rev-vdW-DF2 predicts that Sn8S3Se3Te2 in Pm has a calculated minimum direct energy gap of 0.494 eV.
DFT-LDA gives AgMoP2Se6 in C2 a calculated E_g of 0.00 eV.
DFT (PBE) gives orthorhombic Ag2SO4 in Fddd a conduction-band effective mass of 0.48 m0.
DFT (PBE) predicts that Cr4Pt2B in Fd-3m has a magnetic moment per atom of 0.31 Bohr magnetons per atom.
DFT (PBE) gives NaMnBi in P4/nmm ((110) biaxial strain, ε_∥ = +1.5%, ε_⊥ = 0) a magnetic moment per atom of 0.00 Bohr magnetons per atom.
HSE06 hybrid DFT predicts that Cs2SnI6 in Fm-3m has a calculated minimum direct energy gap of 0.740 eV.
DFT (PBE) predicts that YGa2 in P6/mmm has a N(E) within ~0.2 eV of E_F of 0.441 states/eV per atom and a mean Fermi velocity ⟨v_F⟩ of 6.166 10⁵ m/s.
DFT (PBEsol) predicts that cubic perovskite BaTiO3 (under uniaxial strain of +1% in the [110] direction, other dimensions fixed) has a ⟨d_NN⟩ of 2.158 Å, a shortest O nearest-neighbour distance of 1.989 Å and a longest O bond length in the first coordination shell of 1.999 Å.
When GeO2 (P3121) is measured, the density is 4.228 g/cm³ (α-quartz type, 298 K) and a = 4.987, c = 5.652 Å (α-quartz type, 299 K). DFT (PBEsol) gives α-quartz GeO2 in P3_121 a density of 4.252 g cm⁻³, a unit-cell edge length a of 4.987 Å and a c lattice constant of 5.691 Å.
Measurements on LaMn2Ge2 (I4/mmm) find a saturation moment per atom of 0.6 μB (ThCr2Si2 type, powder, 4.2 K, at 20 kOe, Faraday method). AM05 gives LaMn2Ge2 in I4/mmm a magnetic moment per atom of 0.76 Bohr magnetons per atom.
DFT (PBE) gives ZrWO5 in P1 a density of 5.753 g cm⁻³, a ⟨d_NN⟩ of 1.880 Å, a unit-cell edge length a of 5.559 Å, a b of 7.908 Å and a c lattice constant of 8.010 Å.
DFT (PBE) predicts that ScIn2YN4 in P3m1 has an average volume per atom of 16.1 Å³ per atom.
PET-MAD-S 1.6 (machine-learned potential) predicts that CaOsO3 in I4/mcm (uniaxially strained by +1.5% along [110]) has a ΔE vs. the undeformed cell of 1.485 meV atom⁻¹ and a stress along the uniaxial loading direction (positive for tension) of 2.677 GPa.
CHGNet 0.3.0 (machine-learned potential) gives RuIr in P-6m2 ((0001)-plane biaxial strain: -2.4%) (remark: without LO-TO splitting) a top zone-centre optical mode of 160 cm^-1.
DFT (PBE) gives W2MoO9 in P-3m1 a calculated E_g of 0.34 eV.
MEAM (force field) predicts that LiMg7 in P-6m2 has an average volume per atom of 22.8 Å³ per atom.
SevenNet-0 (machine-learned potential) gives Ba2CuS3 in P-6 an average volume per atom of 35.6 Å³ per atom.
DFT (PBEsol) predicts that CoCu in R-3m has a ΔE_f of 0.14 eV/atom.
r2SCAN meta-GGA predicts that BaSrHf2O6 in Amm2 has a ΔE_f of -3.64 eV/atom.
r2SCAN meta-GGA gives Hf4CN3 in Cmmm a density of 13.60 g cm⁻³, a ⟨d_NN⟩ of 2.260 Å, a unit-cell edge length a of 6.426 Å, a b of 9.082 Å, a c lattice constant of 3.214 Å and a Hf-site bond length averaged over the 6 nearest neighbours of 2.272 Å.
HSE06 hybrid DFT predicts that H12CuSiN2O6 in P-1 has a calculated E_g of 3.85 eV.
When VO2 (P42/mnm) is measured, the formation enthalpy is -713 kJ/mol (tetragonal). PW91 predicts that VO2(R) (remark: doubtful: it includes the strain energy of another functional's geometry) has a ΔE_f of -2.51 eV/atom.
In the lab, SrRuO3 (orthorhombic perovskite, Pnma) shows a saturation moment per atom of 0.32 μB (single crystal, magnetization). SCAN predicts that SrRuO3 in I4/mcm has a magnetic moment per atom of 0.40 Bohr magnetons per atom.
r²SCAN+D4 predicts that Ga2SeS in P6_3mc ((0001) biaxial strain, ε_∥ = -1.5%, ε_⊥ = 0) has a conduction-band effective mass of 0.50 m0.